Simulation summary

HfCrTiN3 (Imm2)
functional: DFT-PBE
electronic DOS in a window of about ±0.2 eV centered on the Fermi energy: 0.350 states/eV per atom
spin polarization P close to the Fermi level: -21.95 %
largest atomic spin magnetic moment: 2.095 μ_B

LuAlO3 (C2/m), under 2 GPa
functional: PET-OMat-S+D3(BJ) (machine-learned potential)
volume per atom: 11.1 A^3/atom

InAl5P6 (Cm)
functional: GFN1-xTB (tight binding)
wavenumber of the lowest-lying optical phonon at the Brillouin zone centre (negative if imaginary): 52.34 cm-1

HfZrTi2S8 (C2/m)
functional: PET-OMAD-S (machine-learned potential)
remark: without LO-TO splitting
ω_max(Γ): 348 cm-1

Li6S2ClI (P4/mmm)
functional: PBE+D3(BJ)
wavenumber of the lowest-lying optical phonon at the Brillouin zone centre (negative if imaginary): -117.8 cm-1

Ba2ZrMnO6 (P4/mmm)
functional: BLYP
remark: not the ground state
density of states at the Fermi energy: 0.135 states/eV per atom
spin polarization P close to the Fermi level: 99.96 %
largest atomic spin magnetic moment: 2.678 μ_B

Fe2CoNi (P4mm), +4.5% uniaxial strain parallel to [110]
functional: DFT-PBEsol
volume per atom: 11.2 A^3/atom

Fe3Pt2Ni3 (Pmmm), under biaxial strain of +1% in the (010) plane
functional: DFT-PBEsol
volume per atom: 12.1 A^3/atom

Sc4InBN6 (Cm)
functional: PET-OMAD-S (machine-learned potential)
wavenumber of the lowest-lying optical phonon at the Brillouin zone centre (negative if imaginary): -386.3 cm-1

RhPd6Ni2Cu19 (P4mm)
functional: DFT-PBE
largest atomic spin magnetic moment: 0.580 μ_B

LiCa2ReO6 (Fm-3m)
functional: DFT-PBEsol
Poisson's ratio ν_H in the Hill approximation: 0.273
longitudinal acoustic velocity (polycrystalline average): 5.884 km/s
transverse acoustic velocity v_T in polycrystalline form: 3.287 km/s
Debye temperature from elastic wave velocities: 488.1 K

alpha-PbO2-type SnO2 (Pbcn)
functional: r2SCAN+rVV10
volume per atom: 11.8 A^3/atom
measured: SnO2 (P42/mnm): volume = 11.97 Å³/atom (diffraction)